Computed values

Q: What does r²SCAN give for niobium monoxide in No. 129 (remark: without LO-TO splitting)?
A: The highest optical phonon frequency at Γ is 517 cm⁻¹.

Task: estimate the PET-OMat-S (machine-learned potential) result for In1 Zr3 in No. 47.
Answer: incompressibility 88 GPa

Task: estimate the r²SCAN+D3(BJ) result for Hf2 S1 Se5 Zr1 in No. 8 (+1% (001) biaxial strain).
Answer: calculated E_g (direct) 1.569 eV

Q: What does rev-vdW-DF2 give for Ru2Ni2GeSi in P4mm?
A: The volume is 12.7 Å3/atom.

Q: What does r²SCAN give for Ba2AuCuP2 in P-6m2 (remark: doubtful)?
A: The electron-phonon resistivity at 300 K is 83.1 micro-ohm cm.

Q: What does SevenNet-l3i5 (machine-learned potential) give for Ag1 Al1 Ni2 O4 in No. 121?
A: The lowest zone-center optical phonon frequency (negative if imaginary) is 48.83 cm⁻¹.

Q: What does MACE-MPA-0 (machine-learned potential) give for In3 O6 Sc1 in No. 148?
A: The volume is 13.3 Å3/atom.

Q: What does PBEsol give for Be2Si2BiSb3 in C2 (remark: doubtful: the gap is so narrow that the bands may be inverted)?
A: The reciprocal of the direction-averaged inverse hole effective mass is 0.204 mₑ.

Q: What does PBEsol give for Ge1 Mn2 Pt1 in No. 123?
A: The elastic stiffness constant C12 is 151.6 GPa, the elastic stiffness constant C13 is 134.8 GPa, the elastic stiffness constant C33 is 299.7 GPa, the elastic stiffness constant C44 is 95.96 GPa, the highest spin magnetic moment among all atomic sites is 2.498 μB and the ν_H is 0.305.

Task: estimate the PET-OMat-S (machine-learned potential) result for B20 rhenium monosilicide.
Answer: volume 13.9 Å3/atom
Measurements on it find a volume of 13.61 Å³/atom (diffraction).

Task: estimate the SevenNet-l3i5 (machine-learned potential) result for Ir1 K1 Se2 in No. 164.
Answer: incompressibility 58 GPa

Q: What does r²SCAN give for N4 Ta2 Ti1 W1 in No. 156?
A: The volume is 10.4 Å3/atom.

Task: estimate the HSE06 result for Ir1 Mn2 Sn1 in No. 216 (remark: not the ground state).
Answer: elastic stiffness constant C44 99.46 GPa, highest spin magnetic moment among all atomic sites 4.390 μB and ν_H 0.371

Task: estimate the PBEsol result for Al3 Ga1 In1 N5 in No. 160.
Answer: electron effective mass 0.23 mₑ

Q: What does PBEsol+DMFT give for Hf2PdAg in P4/mmm?
A: The long-time d-shell moment in the paramagnet (maximum over sites) is 0.032 μB, the max. instantaneous d moment is 0.837 μB and the m*/m_band is 1.005.

Q: What does MACE-MPA-0 (machine-learned potential) give for K2 Mg1 S4 Si1 in No. 121?
A: The Voigt–Reuss–Hill shear modulus is 13.22 GPa, the E_VRH is 33.93 GPa, the elastic stiffness constant C11 is 43.65 GPa, the elastic stiffness constant C12 is 13.75 GPa, the elastic stiffness constant C13 is 9.18 GPa and the elastic stiffness constant C33 is 92.91 GPa.